First-principles data

| formula | symmetry | functional | bulk modulus [GPa] | experimental value |
|---|---|---|---|---|
| Ti3CrAl2 | P-3m1, trigonal | DFT (r2SCAN) | 109 | - |
| Sm3Co2Ge4 | C2/m, monoclinic | DFT (r2SCAN) | 92 | - |
| Cu2GeTeSe2 | Imm2, orthorhombic | DFT (r2SCAN) | 63 | - |
| Sc2Cu2P3 | R-3m, rhombohedral | DFT (r2SCAN) | 114 | - |
| Th5Ge4As | Immm, orthorhombic | DFT (r2SCAN) | 94 | - |
| NbFeB | P-62m, hexagonal | DFT (r2SCAN) | 238 | - |
| InCrTeO6 | P-31c | DFT (r2SCAN) | 176 | - |
| RhCu2Ga7 | P4/mnc, tetragonal | DFT (r2SCAN) | 109 | - |
| CdClF | R-3m, rhombohedral | r2SCAN+rVV10 | 32 | - |
| CuS2 | Pa-3, cubic | DFT (r2SCAN) | 87 | bulk modulus 98.8 GPa (powder, X-ray diffraction to 7 GPa) |
| LaCoN3 | C2/m | DFT (r2SCAN) | 81 | - |
| Fe8Co2Ga | C2/m, monoclinic | DFT (r2SCAN) | 179 | - |